formula	space group	case	method	remark	highest zone-center phonon frequency [cm-1]	experiment
glaserite-type K3NaSe2O8	P-3m1	-	r²SCAN	without LO-TO splitting	929	-
Sr2RuNbO6	C2/m	-	MACE-MPA-0 (machine-learned potential)	without LO-TO splitting	680	-
ordered Ga0.75Al0.25P	Pmm2	+3.38% shear deformation between [100] and [010]	GGA-PBEsol	without LO-TO splitting	442	-
Na2SnPbI6	P4/mmm	-	PET-OMAD-S (machine-learned potential)	without LO-TO splitting	124	-
tetragonal platinum(II) sulfide	-	-	GGA-PBEsol	without LO-TO splitting	475	-
perovskite barium stannate	-	uniaxial [111] strain of +0.5%	GGA-PBEsol	without LO-TO splitting	609	BaSnO3 (cubic perovskite, Pm-3m): highest zone-centre phonon = 723 cm⁻¹ (single crystal, LO3 mode, flux-grown, far-IR spectroscopy)
rhombohedral bismuth selenide	R-3m	-0.8% biaxial strain parallel to (0001)	PBE+D3(BJ)	without LO-TO splitting	181	unstrained Bi2Se3 (rhombohedral tetradymite, R-3m): highest zone-centre phonon = 178.2 cm⁻¹ (single crystal, 10 K, Raman scattering)
Be2RuPt	P4/mmm	-	CHGNet 0.3.0 (machine-learned potential)	without LO-TO splitting	386	-
CuHf	Pm-3m	-	PET-OMat-S (machine-learned potential)	without LO-TO splitting	140	-
AuNiSe2	Amm2	-	SevenNet-0 (machine-learned potential)	without LO-TO splitting	256	-
B2 AuMg	Pm-3m	uniaxial [001] strain of +3.6%	EAM (force field)	without LO-TO splitting	268	-
zinc-blende ZnSe	F-43m	-	PET-OMat-S (machine-learned potential)	without LO-TO splitting	195	highest zone-centre phonon = 207 cm⁻¹ (zincblende, Raman scattering)